1. MoPt3 intermetallic [No. 139]: r2SCAN computed bandgap energy 0.00 eV
2. Zr2NiZn3, (10-10) film, about 9 Å thick (on the ordered crystal's own axes): r2SCAN computed bandgap energy 0.00 eV
3. CrB-type GaSc, (100) surface, 7.9-Å-thick slab: HISS computed bandgap energy 0.00 eV
4. MnFe2Ni intermetallic [No. 166], (11-20) surface, 7.3-Å-thick slab: r2SCAN computed bandgap energy 0.00 eV
5. Sn5CdTe2S4 [No. 12]: GW (G₀W₀@r²SCAN) computed bandgap energy 0.29 eV
6. ordered RhCoHgAl0.5Ga0.5 [No. 115]: SOGGA computed bandgap energy 0.00 eV
7. BaRh4Sn6 intermetallic [No. 121], (001) surface, 4.8-Å-thick slab: r2SCAN computed bandgap energy 0.00 eV
8. Cu6Al intermetallic [No. 166], (11-20) surface, 3.9-Å-thick slab: HSE06 computed bandgap energy 0.00 eV
9. In3P2As [No. 31]: HSE06 computed bandgap energy 0.91 eV
10. scandium hafnium nitride Sc3Hf2N4 [No. 12], (001) surface, 6.7-Å-thick slab: r2SCAN computed bandgap energy 0.00 eV
11. double perovskite CaHe2ZrF6, (110) surface, 12.1-Å-thick slab: HSE12 computed bandgap energy 8.64 eV
12. Ca2Ti3O8 [C2/m], (110) surface, 10.4 Å film: HSE06 computed bandgap energy 4.65 eV
13. Ag3Ca3AsSb2 [No. 189], (10-10) surface, 12.7-Å-thick slab: PBEsol computed bandgap energy 0.00 eV
14. TaMo [I4/mmm], (110) surface, 14.4 Å film: HSE06 computed bandgap energy 0.00 eV
15. CaBe2Ge2-type Co2ThP2: MGGAC computed bandgap energy 0.00 eV
16. YAu2 [I4/mmm], (001) surface, 8.9 Å film: LDA computed bandgap energy 0.00 eV
17. Zr3NbCu2 intermetallic [No. 123], (101) surface, 9.3-Å-thick slab: HSE12s computed bandgap energy 0.00 eV
18. Ba2NiCu [R3m], (11-20) surface, 4.3 Å film: r2SCAN computed bandgap energy 0.00 eV
19. RbICl [P-1]: rMGGAC computed bandgap energy 2.71 eV
20. Ca3Mg2Al7 intermetallic [No. 12], (100) surface, 4.6-Å-thick slab: HSE03 computed bandgap energy 0.00 eV
21. hafnia [No. 12], (110) surface, 8.9-Å-thick slab: r2SCAN computed bandgap energy 5.13 eV [observed: bulk HfO2 (monoclinic, P21/c): band gap 6.0 eV (approximate)]
22. uranium iridium silicide UIrSi3 [No. 107], (100) surface, 8.2-Å-thick slab: r2SCAN computed bandgap energy 0.00 eV [observed: bulk UIrSi3 (I4mm): band gap 0 eV (a metal, no gap)]
23. Zr3S2Te2Se2 [No. 1]: SOGGA11 computed bandgap energy 0.17 eV
24. zirconium titanium selenide Zr2TiSe6 [No. 162], two-dimensional crystal, number of layers: 2: HSE06+D3 computed bandgap energy 0.77 eV
25. A15 iron, (001) surface, 5.0-Å-thick slab: HSE06 computed bandgap energy 0.00 eV [observed: bulk Fe (phase not stated): band gap 0 eV (a metal, no gap)]
26. Sr2Ag2In [C2/c], (010) surface, 12.2 Å film: HSE06 computed bandgap energy 0.00 eV
27. NaBGeO4 [No. 82], (100) surface, 4.8-Å-thick slab: HSEsol+SOC computed bandgap energy 5.98 eV
28. CdCN2 [R-3m], (11-20) surface, 8.8 Å film: r²SCAN+D3(BJ) computed bandgap energy 2.55 eV
29. CuCs2BrCl6 [No. 139], (100) surface, 3.7-Å-thick slab: SG4 (remark: doubtful: the gap is so narrow that the bands may be crossed or inverted) computed bandgap energy 0.08 eV
30. Zn3SSeTe [No. 44], (100) surface, 4.0-Å-thick slab: HSEsol computed bandgap energy 2.79 eV
31. La2SbSe [No. 166]: HSEsol computed bandgap energy 0.00 eV
32. Pd4Au5, (001) film, about 12 Å thick ({100} on the underlying cubic axes): HSE12 computed bandgap energy 0.00 eV